First-principles data

According to LDA, tetragonal ScInN<sub>2</sub> (scandium indium nitride) (P4/mmm) (+2.4% uniaxial strain along [110]) has a theoretical smallest direct gap of 0.858 eV.

At the HSE06 level, trigonal Y<sub>2</sub>Al<sub>3</sub>BN<sub>6</sub> (P3m1) shows a theoretical smallest direct gap of 2.970 eV.

According to r²SCAN, trigonal ZrSnS<sub>4</sub> (zirconium tin sulfide) (P-3m1) has a theoretical smallest direct gap of 1.838 eV.

At the PBEsol level, rhombohedral LaNaO<sub>2</sub> (lanthanum sodium oxide) (R-3m) shows a theoretical smallest direct gap of 2.140 eV.

At the HSE06@PBE level, CdSnO3 (C2/m) (-1% biaxial strain in the (001) plane) shows a theoretical smallest direct gap of 2.109 eV. In experiments on unstrained CdSnO3 (Pnma), the band gap is 3.0 eV (powder).

At the AM05 level, Pb2SbVO6 (Amm2) shows a theoretical smallest direct gap of 1.626 eV.

At the PBEsol level, rhombohedral Cs<sub>3</sub>LuCl<sub>3</sub>Br<sub>3</sub> (R3m) (at 1 GPa) shows a theoretical smallest direct gap of 4.436 eV.

According to GW (G₀W₀@PBEsol), cubic AlIn<sub>3</sub>P<sub>4</sub> (aluminum indium phosphide) (P-43m) (+2% uniaxial strain along [110], other dimensions held) has a theoretical smallest direct gap of 1.605 eV. When AlIn3P4 (alloy, P63mc) is measured, the band gap is 2.05 eV (nanostructure, 300 K, cathodoluminescence).

According to GW (G₀W₀@PBE), trigonal Ga<sub>3</sub>AlN<sub>4</sub> (gallium aluminum nitride) (P3m1) (at 10 GPa) has a theoretical smallest direct gap of 4.010 eV. When Ga3AlN4 (alloy, P63mc) is measured, the band gap is 3.95 eV (film, 106 nm, 300 K, spectroscopic ellipsometry).

According to GW (G₀W₀@PBE), rhombohedral GeSi<sub>3</sub> (R3m) has a theoretical smallest direct gap of 1.763 eV.

According to HSE06@PBE, monoclinic Sn<sub>2</sub>GeSi<sub>3</sub>N<sub>8</sub> (Pm) has a theoretical smallest direct gap of 3.186 eV.

According to HSE06@PBE, hexagonal boron nitride (+5.4% shear strain between [1-100] and [11-20]) has a theoretical smallest direct gap of 4.805 eV. In the lab, BN (hexagonal (layered), P63/mmc) shows a smallest direct gap of 6.42 eV (film, 300 K, photocurrent excitation spectroscopy).

According to HSE06@PBE, a sheet of SnO (-1.6% biaxial strain in its plane) has a theoretical smallest direct gap of 3.546 eV.

According to GLLB-SC, HfZr3O8 (P-4m2) (-3% uniaxial strain along [110]) has a theoretical smallest direct gap of 7.217 eV.

According to r²SCAN, zinc-blende aluminum phosphide (F-43m) (+0.8% biaxial strain in the (001) plane) has a theoretical smallest direct gap of 3.813 eV. When unstrained AlP (F-43m) is measured, the smallest direct gap is 3.62 eV.

According to r²SCAN, a two-dimensional (2D) nanosheet of Ga<sub>2</sub>SeS has a theoretical smallest direct gap of 3.147 eV.

At the HSE06 level, tetragonal lanthanum aluminate (I4/mcm) shows a theoretical smallest direct gap of 5.096 eV. In experiments on LaAlO3 (perovskite, R-3c), the band gap is 5.6 eV.

According to r²SCAN, tetragonal lanthanum tantalate (P-4m2) has a theoretical smallest direct gap of 3.035 eV.

According to PBE+D4, rhombohedral Sb<sub>2</sub>Se<sub>2</sub>Te (R-3m) (remark: doubtful: the gap is so narrow that the bands may be crossed or inverted) has a theoretical smallest direct gap of 0.048 eV.

According to TPSS, tetragonal Ga<sub>2</sub>S<sub>2</sub>Te (I4<sub>1</sub>md) has a theoretical smallest direct gap of 2.293 eV.

According to PBE, tetragonal TiWO<sub>5</sub> (titanium tungsten oxide) (I4mm) (at 6 GPa) has a theoretical smallest direct gap of 0.847 eV.

According to HSE06@PBE, PbHfO2F2 (R3m) has a theoretical smallest direct gap of 4.867 eV.

According to LDA, Li3OCl (Pm-3m) has a theoretical smallest direct gap of 4.650 eV.

At the GW (G₀W₀@PBE) level, 3C-silicon carbide shows a theoretical smallest direct gap of 5.630 eV. As measured, SiC (F-43m) has a smallest direct gap of 5.8 eV (3C, X5v-X1c critical point transition, assigned with band calculation, reflectivity).